Simulation summary

compound	symmetry	system	theory	remark	mean atomic volume [Å³/atom]	experiment
Al2 In1 Ir2 Ni1 Ti3	Amm2	-	r²SCAN	-	15.3	-
Mo3 Nb1	Immm	at 8 GPa	HSE	-	15.5	-
Ag2 Sc3 Zn1	P4/mmm	-	GGA-PBEsol	-	18.9	-
FeCo2Ga	Fm-3m	+1.5% uniaxial strain along [111]	CHGNet 0.3.0 (machine-learned potential)	-	11.8	unstrained FeCo2Ga (Fm-3m): volume 11.80 Å³/atom (diffraction)
Al2 O6 Sc1 Y1	R-3	-	r²SCAN	-	11.7	-
As2 Ba1 Cr1 Ni1	I-4m2	+1.2% biaxial strain in the (100) plane	r²SCAN	doubtful	21.5	-
Ba1 Ca1 O6 Ra1 W1	F-43m	-	vdW-DF2	-	16.2	-
In1 Sc2 Zr1	P4/mmm	+2% biaxial strain in the (001) plane	r²SCAN	-	23.4	-
Cu3 Ta1	P4/mmm	-	GGA-PBEsol	-	13.0	-
Co2 Ni1 Ru2	P2/m	-1% biaxial strain in the (001) plane	r²SCAN	-	12.0	-
Sc3Ni2Cd	P4/mmm	-	r²SCAN	-	17.6	-
As6 Cu2 Ge3 Pb1	P1	-	MACE-MPA-0 (machine-learned potential)	-	23.9	-
Ba1 Ga1 Sr1	F-43m	-	MS-B86bl	-	43.3	-
Cr1 Hf2 Mn3	R-3m	-1.5% uniaxial strain along [1-100]	GGA-PBEsol	-	13.7	-
Ga2AlPSb2	P3m1	+2% biaxial strain in the (10-10) plane	HSE	-	26.9	-
C4 Nb1 Si2 Ta1	P3m1	-4.5% biaxial strain in the (10-10) plane	PET-OMat-S (machine-learned potential)	-	11.7	-
HfNbN	Pmn21	-	MACE-MPA-0 (machine-learned potential)	-	14.5	-
Cd1 Cu2 Ge1 Se3 Te1	Cm	-	GGA-PBEsol	-	23.9	-
Ba1 Ca4 Cd1	P4/mmm	-1.5% biaxial strain in the (001) plane	r²SCAN+D3(BJ)+SOC	-	39.6	-
ordered MgS0.2Se0.8	Immm	-	OFR2	-	19.4	-
Cd5 S1 Se3 Te1	R3m	at 2 GPa	PET-OMAD-S (machine-learned potential)	-	27.5	-
LaNbO4	F-43m	-	SevenNet-0+D3(BJ) (machine-learned potential)	-	36.7	LaNbO4 (C2/c): volume 13.85 Å³/atom (diffraction)
rhombohedral Al4C3	R-3m	+1% biaxial strain in the (10-10) plane	GGA-PBEsol	-	11.7	unstrained Al4C3 (R-3m): volume 11.42 Å³/atom (diffraction)
As1 Hf2 Mg2 P3	Pm	at 1.5 GPa	HSE	-	18.8	-
Ta2Nb5	I4/mmm	-	GGA-PBEsol	-	17.5	-
ordered Ta0.25Nb0.75Ru	Imm2	-	GGA-PBEsol	-	15.5	-
Cu7 Te1	Fm-3m	-	GFN1-xTB (tight binding)	-	14.6	-
Mg4SSe2Te	P-4m2	-	PET-MAD-S 1.6 (machine-learned potential)	-	27.0	-
wurtzite CdSe	-	at 0.5 GPa	GGA-PBEsol	-	27.9	CdSe (P63mc) at ambient pressure: volume 28.05 Å³/atom (diffraction)
I3 Rb2 Tl1	Immm	+0.75% biaxial strain in the (001) plane	PET-OMat-S (machine-learned potential)	-	50.4	-
Al1 O4 Ta1	I41md	-	PBEsol0+SOC	-	10.1	Al1 O4 Ta1 (C2/m): volume 11.73 Å³/atom (diffraction)
CoNi3Si8	Cmmm	-	optB86b-vdW	-	13.1	-